DFT results

[DFT (PBEsol)] Pb2GeSe3 in P3m1: average volume per atom = 26.0 Å3/atom
[RPBE] B2 RuSc in Pm-3m: average volume per atom = 16.9 Å3/atom; vs lab value: volume = 16.43 Å³/atom (diffraction)
[DFT-LDA] NiKCsF6 in F-43m: average volume per atom = 15.7 Å3/atom
[DFT (PBEsol)] AlScLa2O6 in P-6m2: average volume per atom = 14.1 Å3/atom
[rSCAN] fluorite-type magnesium difluoride, -3% uniaxial strain along [110]: average volume per atom = 9.7 Å3/atom; vs lab value: unstrained MgF2 (P42/mnm): volume = 10.88 Å³/atom (diffraction)
[DFT (PBE)] Hf5C2N3 in C2/m, -3% biaxial strain in the (001) plane: average volume per atom = 11.5 Å3/atom
[PBE+D3(BJ)] BiSb3SeTe5 in Cm: average volume per atom = 30.6 Å3/atom
[DFT (PBE)] SC16 GaAs in Pa-3: average volume per atom = 22.1 Å3/atom; vs lab value: GaAs (F-43m): volume = 22.59 Å³/atom (diffraction)
[PET-OMAD-S (machine-learned potential)] niobium monoarsenide (NbAs) in I41md, +2% biaxial strain in the (001) plane: average volume per atom = 17.5 Å3/atom; vs lab value: unstrained NbAs (I41md): volume = 17.39 Å³/atom (diffraction)
[DFT (PBE)] Al4C2Sn in R3m: average volume per atom = 15.8 Å3/atom
[rev-vdW-DF2] W3MoTe8 in Imm2, -1.5% uniaxial strain along [001]: average volume per atom = 25.2 Å3/atom
[DFT (PBEsol)] SnCo2 in P63/mmc, at 6 GPa: average volume per atom = 12.8 Å3/atom; vs lab value: SnCo2 (P63/mmc) at ambient pressure: volume = 12.62 Å³/atom (diffraction)
[PET-OMat-S+D3(BJ) (machine-learned potential)] Sn3GeS2Se6 in P-3m1, +1.6% biaxial strain in the (0001) plane: average volume per atom = 23.6 Å3/atom
[MACE-MPA-0 (machine-learned potential)] Nb2LiKO6 in R32: average volume per atom = 12.5 Å3/atom
[MACE-MPA-0 (machine-learned potential)] Ir2Mn5Mo in Amm2, +0.8% biaxial strain in the (010) plane: average volume per atom = 12.9 Å3/atom
[PET-OMat-S (machine-learned potential)] germanium oxide (GeO2) in C2/c: average volume per atom = 16.6 Å3/atom; vs lab value: GeO2 (P42/mnm): volume = 9.26 Å³/atom (diffraction)
[PET-OMAD-S (machine-learned potential)] cubic strontium hafnium oxide in Pm-3m: average volume per atom = 13.7 Å3/atom
[DFT-LDA] W2HfTaN4 in Pmm2, Pmm2 order with 22% unlike pairs: average volume per atom = 10.3 Å3/atom
[DFT (PBE)] copper indium selenide (CuInSe2) in P-4m2, +2% uniaxial strain along [001]: average volume per atom = 25.5 Å3/atom; vs lab value: unstrained CuInSe2 (I-42d): volume = 24.24 Å³/atom (diffraction)
[MACE-MPA-0 (machine-learned potential)] SnGeTe2 in R-3m: average volume per atom = 29.8 Å3/atom
[MACE-MPA-0 (machine-learned potential)] Sn2Mg2SiO8 in C2/m: average volume per atom = 11.8 Å3/atom
[SevenNet-l3i5 (machine-learned potential)] KHTa2O6 in R3: average volume per atom = 14.8 Å3/atom
[AM05] cubic perovskite cesium tin triiodide: average volume per atom = 47.3 Å3/atom; vs lab value: CsSnI3 (Pnma): volume = 43.59 Å³/atom (300 K, diffraction)
[PET-OMat-S (machine-learned potential)] PtCo6Fe5 in Pmmm: average volume per atom = 11.8 Å3/atom